rhombohedral AlZnAsS (space group R3m), temperature: 300, grain: 20 by r²SCAN => maximum directional lattice thermal conductivity at 300 K from the Boltzmann transport equation with r2SCAN 17.30 W m⁻¹ K⁻¹, average LTC at 300 K excluding isotope scattering, from r2SCAN Boltzmann transport calculations 17.84 W m⁻¹ K⁻¹, four-phonon (4ph) share of scattering among the phonons responsible for heat transport at 300 K from the Peierls–Boltzmann equation in r2SCAN 11.4 %, Λ<sub>50</sub> at 300 K (phonon BTE, r2SCAN) 177.3 nm, κ<sub>ph</sub>,a (300 K, r2SCAN BTE) 17.30 W m⁻¹ K⁻¹, r2SCAN lattice thermal conductivity κ<sub>L</sub> in the b direction at 300 K from the phonon Boltzmann equation 17.30 W m⁻¹ K⁻¹
orthorhombic BeRuYB (space group Pna2<sub>1</sub>), temperature: 300 by r²SCAN => maximum directional lattice thermal conductivity at 300 K from the Boltzmann transport equation with r2SCAN 20.48 W m⁻¹ K⁻¹, average LTC at 300 K excluding isotope scattering, from r2SCAN Boltzmann transport calculations 20.93 W m⁻¹ K⁻¹, four-phonon (4ph) share of scattering among the phonons responsible for heat transport at 300 K from the Peierls–Boltzmann equation in r2SCAN 6.4 %, Λ<sub>50</sub> at 300 K (phonon BTE, r2SCAN) 78.3 nm, κ<sub>ph</sub>,a (300 K, r2SCAN BTE) 20.48 W m⁻¹ K⁻¹, r2SCAN lattice thermal conductivity κ<sub>L</sub> in the b direction at 300 K from the phonon Boltzmann equation 17.64 W m⁻¹ K⁻¹
tetragonal AlGaAuAgTe<sub>4</sub> (space group I-4), temperature: 300 by r²SCAN => maximum directional lattice thermal conductivity at 300 K from the Boltzmann transport equation with r2SCAN 0.48 W m⁻¹ K⁻¹, average LTC at 300 K excluding isotope scattering, from r2SCAN Boltzmann transport calculations 0.44 W m⁻¹ K⁻¹, four-phonon (4ph) share of scattering among the phonons responsible for heat transport at 300 K from the Peierls–Boltzmann equation in r2SCAN 35.0 %, Λ<sub>50</sub> at 300 K (phonon BTE, r2SCAN) 7.9 nm, κ<sub>ph</sub>,a (300 K, r2SCAN BTE) 0.48 W m⁻¹ K⁻¹, r2SCAN lattice thermal conductivity κ<sub>L</sub> in the b direction at 300 K from the phonon Boltzmann equation 0.48 W m⁻¹ K⁻¹
stannite-type ZnCu<sub>2</sub>GeS<sub>4</sub> by r²SCAN => maximum directional lattice thermal conductivity at 300 K from the Boltzmann transport equation with r2SCAN 9.61 W m⁻¹ K⁻¹
rhombohedral AlScF<sub>6</sub> (space group R-3), temperature: 300 by r²SCAN => maximum directional lattice thermal conductivity at 300 K from the Boltzmann transport equation with r2SCAN 6.90 W m⁻¹ K⁻¹, average LTC at 300 K excluding isotope scattering, from r2SCAN Boltzmann transport calculations 5.76 W m⁻¹ K⁻¹, four-phonon (4ph) share of scattering among the phonons responsible for heat transport at 300 K from the Peierls–Boltzmann equation in r2SCAN 15.0 %, Λ<sub>50</sub> at 300 K (phonon BTE, r2SCAN) 6.2 nm, κ<sub>ph</sub>,a (300 K, r2SCAN BTE) 5.19 W m⁻¹ K⁻¹, r2SCAN lattice thermal conductivity κ<sub>L</sub> in the b direction at 300 K from the phonon Boltzmann equation 5.19 W m⁻¹ K⁻¹
ReIrGeSi2 (space group Pbcn), temperature: 300 by r²SCAN => maximum directional lattice thermal conductivity at 300 K from the Boltzmann transport equation with r2SCAN 5.89 W m⁻¹ K⁻¹, average LTC at 300 K excluding isotope scattering, from r2SCAN Boltzmann transport calculations 5.29 W m⁻¹ K⁻¹, four-phonon (4ph) share of scattering among the phonons responsible for heat transport at 300 K from the Peierls–Boltzmann equation in r2SCAN 7.0 %, Λ<sub>50</sub> at 300 K (phonon BTE, r2SCAN) 77.0 nm, κ<sub>ph</sub>,a (300 K, r2SCAN BTE) 4.78 W m⁻¹ K⁻¹, r2SCAN lattice thermal conductivity κ<sub>L</sub> in the b direction at 300 K from the phonon Boltzmann equation 4.98 W m⁻¹ K⁻¹
tetragonal TaAlO<sub>4</sub> (space group I4<sub>1</sub>md), temperature: 300 by r²SCAN => maximum directional lattice thermal conductivity at 300 K from the Boltzmann transport equation with r2SCAN 11.04 W m⁻¹ K⁻¹, average LTC at 300 K excluding isotope scattering, from r2SCAN Boltzmann transport calculations 10.90 W m⁻¹ K⁻¹, four-phonon (4ph) share of scattering among the phonons responsible for heat transport at 300 K from the Peierls–Boltzmann equation in r2SCAN 4.8 %, Λ<sub>50</sub> at 300 K (phonon BTE, r2SCAN) 38.8 nm, κ<sub>ph</sub>,a (300 K, r2SCAN BTE) 11.04 W m⁻¹ K⁻¹, r2SCAN lattice thermal conductivity κ<sub>L</sub> in the b direction at 300 K from the phonon Boltzmann equation 11.04 W m⁻¹ K⁻¹; vs lab value: TaAlO4 (C2/m): thermal conductivity 3.9 W/(m K) (polycrystal, 94.5% dense, 298 K, laser flash with DSC heat capacity)
zincospiroffite (Zn<sub>2</sub>Te<sub>3</sub>O<sub>8</sub>), temperature: 300 by r²SCAN => maximum directional lattice thermal conductivity at 300 K from the Boltzmann transport equation with r2SCAN 2.41 W m⁻¹ K⁻¹, average LTC at 300 K excluding isotope scattering, from r2SCAN Boltzmann transport calculations 1.88 W m⁻¹ K⁻¹, four-phonon (4ph) share of scattering among the phonons responsible for heat transport at 300 K from the Peierls–Boltzmann equation in r2SCAN 15.3 %, Λ<sub>50</sub> at 300 K (phonon BTE, r2SCAN) 14.1 nm, κ<sub>ph</sub>,a (300 K, r2SCAN BTE) 2.14 W m⁻¹ K⁻¹, r2SCAN lattice thermal conductivity κ<sub>L</sub> in the b direction at 300 K from the phonon Boltzmann equation 1.64 W m⁻¹ K⁻¹